First-principles data

Experimentally, RuS2 (Pa-3) has a volume of 14.72 Å³/atom (diffraction). Within vdW-DF-cx, pyrite-type RuS₂ is found to have a cell volume per atom of 14.7 A^3/atom.
Measurements on HoCoO3 (Pnma) find a volume of 10.27 Å³/atom (diffraction). Within PBE+D3, orthorhombic HoCoO₃ is found to have a cell volume per atom of 10.2 A^3/atom.
When CdGa2S4 (I-4) is measured, the volume is 22.37 Å³/atom (diffraction). defect chalcopyrite CdGa2S4 (I-4) was studied in PBE+D3, where its cell volume per atom equals 22.3 A^3/atom.
Within r2SCANh, AgVO₂(IO₃)₂ (Pccn, orthorhombic) is found to have a cell volume per atom of 14.0 A^3/atom.